## Sr4Cl3FAt4 [I-42m]
HSE06+D3 results
theoretical minimum direct band gap: 4.116 eV

## GaInAg2Te4 [I-4], P = 2 GPa
r2SCANh results
V/N: 30.9 Å3/atom

## In3B2P4Sb [R3m]
HSE06 results
theoretical bandgap: 0.00 eV

## Ag2Cu3Sr [Imm2]
MS-B86bl results
V/N: 18.3 Å3/atom

## cristobalite-type GaPO4 [C2221]
AM05 results
theoretical minimum direct band gap: 4.717 eV
measured: GaPO4 (P3121): band gap = 7.1 eV

## Ga3In4P7 [R3m], same cell size and shape as In4Ga3As7
HSE06 results
theoretical minimum direct band gap: 0.874 eV

## Li3Cl2At [Imm2], -2.4% biaxial strain in the (001) plane
PBEsol results
low-frequency dielectric constant: 5.6

## Zn5Cd2O7 [R3m]
r²SCAN results
V/N: 12.9 Å3/atom

## Ge2MnSe4 [R-3m]
PBEsol+DMFT results
largest screened d-shell local moment in the paramagnetic phase: 3.851 Bohr magnetons
largest instantaneous d-shell magnetic moment: 3.985 Bohr magnetons

## SnGe4Se4Te [R3m]
r²SCAN results
V/N: 25.5 Å3/atom

## LuO2 [C2/m]
HSE06 results
remark: doubtful: it includes the strain energy of another functional's geometry
formation energy from the elements: -3.07 eV per atom

## MoSr3O6 [C2/m]
DD-RSH-CAM results
theoretical minimum direct band gap: 4.944 eV

## Pb2GeSi7 [Imm2]
rev-vdW-DF2 results
density of states N(E) averaged over approximately EF ± 0.2 eV: 0.070 states/eV per atom

## FeBaO3 [Pm-3m], -1.5% biaxial strain parallel to (001)
PBEsol+DMFT results
largest screened d-shell local moment in the paramagnetic phase: 3.721 Bohr magnetons
largest instantaneous d-shell magnetic moment: 3.889 Bohr magnetons

## Sn2As2Te5 [P-3m1], -1% biaxial strain parallel to (0001)
SCAN results
theoretical minimum direct band gap: 0.172 eV

## SnB2TiO6 [R-3]
LDA results
hole eff. mass (directional harmonic avg.): 1.091 m_e